DFT results

crystal & symmetry & theory & remark & result & experiment \\
\hline
Hf2ZrNi2Rh2As4 & Pm & HSE & - & calculated energy band gap 0.0 eV & - \\
tetragonal SrCu2S2 & I4_1/amd & r²SCAN & - & heat of formation -1.1 eV per atom & - \\
cubic LaMn3Ga4O12 & Im-3 & r2SCAN+U & - & B/G 1.94; longitudinal sound velocity 7.53 km s⁻¹; shear-wave speed cs 4.16 km s⁻¹; mean sound speed 4.64 km s⁻¹; TD 637 K; minimal lattice thermal conductivity (k_min) 1.9 W/(m K) & - \\
rhombohedral Ca2RuZn3 & R-3m & r²SCAN & - & heat of formation -0.3 eV per atom & - \\
Cs2SiB4O9 & C2 & r2SCAN + SOC & - & valence-band spin splitting Δv 0.00 meV; SOC-induced conduction-band spin splitting 0.00 meV & - \\
TaNb5W2 & I4/mmm & r²SCAN & - & heat of formation 0.0 eV per atom & - \\
hexagonal Hf5Ir3 & P6_3/mcm & r²SCAN & - & PDOS(EF) of hafnium 5d orbitals per eV per atom of Hf 0.98; PDOS(EF) of iridium 5d orbitals per eV per atom of Ir 0.23 & - \\
monoclinic C7H13BCl3NTi & P2_1 & r2SCAN+rVV10 & - & N 2p orbital occupancy per atom 3.4; band center ε_2p − E_VBM of occupied N states -5.62 eV; H 1s orbital occupancy per atom 0.7; band center ε_1s − E_VBM of occupied H states -5.03 eV; Ti 3d orbital occupancy per atom 2.3; band center ε_3d − E_VBM of occupied Ti states -2.69 eV & - \\
monoclinic BaCu2(TeO3)2Cl2 & P2_1 & r2SCAN+U & - & average Ba Bader charge 1.67 e; average Cu Bader charge 1.21 e; average Te Bader charge 2.34 e; average Cl Bader charge -0.72 e; average O Bader charge -1.22 e & - \\
cubic Sc2RuRh & Fm-3m & r²SCAN & - & calculated energy band gap 0.0 eV & - \\
tetragonal Ba2RhCu3Sb4 & P-4m2 & r²SCAN & - & wavelength of the reflectance dip 550 nm; reflectance at the dip 38 % & - \\
tetragonal SrCuAl3 & I4mm & r²SCAN & - & ωp 5.61 eV; root-mean-square Fermi velocity 8.37 ×10⁵ m/s; ρλ 13.3 ×10⁻¹⁶ Ω m²; minimum unscreened plasma frequency 5.52 eV; ħω_p (max) 5.66 eV; resistivity–mean free path product along the best axis 12.7 ×10⁻¹⁶ Ω m² & - \\
monoclinic YScO2S & P2_1/m & r²SCAN & - & rigidity modulus 43.2 GPa; modulus of elasticity in tension 110 GPa; Poisson's coefficient ν 0.28; mass density 3.95 g cm⁻³; incompressibility K 65.4 GPa; AU 2.6 & - \\
cubic Cu3CrS4 & P-43m & r²SCAN & - & average Cu Bader charge 0.57 e; average Cr Bader charge 1.24 e; average S Bader charge -0.73 e & - \\
orthorhombic CaSnO3 & Imma & r²SCAN & - & bulk elastic modulus 168 GPa & CaSnO3 (Pnma): bulk modulus 162.6 GPa (single crystal, single-crystal X-ray diffraction under pressure) \\
hexagonal Ti4AuZnN2 & P-6m2 & r²SCAN & - & interband part of Im ε(ω) at a photon energy of 3 eV 14; interband part of Im ε(ω) at a photon energy of 5 eV 9.0 & - \\
Rh6Ir2Pt & C2/m & r²SCAN & - & bulk elastic modulus 302 GPa & - \\
Y2FeRu3 & R-3m & r²SCAN & - & interband part of Im ε(ω) at a photon energy of 0.5 eV 76; interband part of Im ε(ω) at a photon energy of 0.75 eV 66; interband part of Im ε(ω) at a photon energy of 1 eV 59; interband part of Im ε(ω) at a photon energy of 1.25 eV 53; interband part of Im ε(ω) at a photon energy of 1.5 eV 45; interband part of Im ε(ω) at a photon energy of 2 eV 28 & - \\
Pd5CuAg4 & P4/mmm & r²SCAN & - & unscreened plasma energy of the conduction electrons 6.62 eV; smallest principal value of unscreened ħω_p 5.91 eV; −ε1/ε2 at 633 nm 0.48; percentage of solar radiation absorbed by an opaque slab 34 %; light transmittance τv of a 10 nm layer 32 %; spectral width of the hyperbolic regime 0.00 eV & - \\
tetragonal TiZn2Al & P4/mmm & r²SCAN & - & shortest Ti–Al bond length 2.74 Å; shortest Zn–Zn bond length 2.74 Å & - \\
orthorhombic Eu2InSbO7 & Imma & r²SCAN & - & effective mass of holes in the b direction 1.4 m0; hole effective mass along c 8.8 m0; hole effective mass along [100] 14 m0 & - \\
trigonal CeGaSbO6 & P-31c & r²SCAN & - & basal-plane hole effective mass 2.5 m0; hole effective mass along c 2.3 m0 & - \\
triclinic C18H13N3O & P-1 & r2SCAN+rVV10 & - & average C Bader charge 0.18 e; average H Bader charge 0.07 e; average O Bader charge -1.23 e; average N Bader charge -0.97 e & - \\
orthorhombic Ba4SrMo3O12 & Immm & r2SCAN+U & - & effective mass of holes in the b direction 2.6 m0; hole effective mass along c 2.9 m0; hole effective mass along [100] 22 m0 & - \\
tetragonal NH4(HF)4F & I4_1/a & r2SCAN+rVV10 & - & average N Bader charge -1.15 e; average H Bader charge 0.63 e; average F Bader charge -0.78 e & - \\
tetragonal ordered YNi2Ge1.5Si0.5 & P-4m2 & r²SCAN & - & optical absorption per unit volume of a small spherical particle in water between 400 and 700 nm 21 μm²/μm³; optical absorption per unit volume of a small spherical particle in water between 700 and 1350 nm 6.9 μm²/μm³ & - \\
monoclinic K2LaSmSe4 & P2/m & HSE & 4f levels left out & calculated energy band gap 2.8 eV & - \\
VNi2Ir2 & C2/m & r²SCAN & - & saturation magnetisation μ_0M_s 0.13 T; spin polarization at the Fermi level 5 % & - \\
monoclinic Li2YScSe4 & P2/m & r2SCAN + SOC & - & valence-band spin splitting Δv 0.00 meV; valence-band spin-splitting constant 0.00 eV Å; SOC-induced conduction-band spin splitting 0.00 meV; conduction-band spin-splitting coefficient α 0.00 eV Å & - \\
trigonal ordered Sr0.5Ca0.5Si2 & P-3m1 & r²SCAN & - & ωp 2.95 eV; root-mean-square Fermi velocity 6.70 ×10⁵ m/s; ρλ 39.5 ×10⁻¹⁶ Ω m²; minimum unscreened plasma frequency 2.33 eV; ħω_p (max) 3.21 eV; resistivity–mean free path product along the best axis 33.3 ×10⁻¹⁶ Ω m² & - \\
LaBe3P3 & Pnma & r²SCAN & - & volume 16 Å^3/atom & - \\
trigonal Sr2Ca3Mg4 & P-3m1 & r²SCAN & - & shortest Mg–Mg bond length 3.15 Å; shortest Sr–Mg bond length 3.41 Å; shortest Ca–Mg bond length 3.45 Å & - \\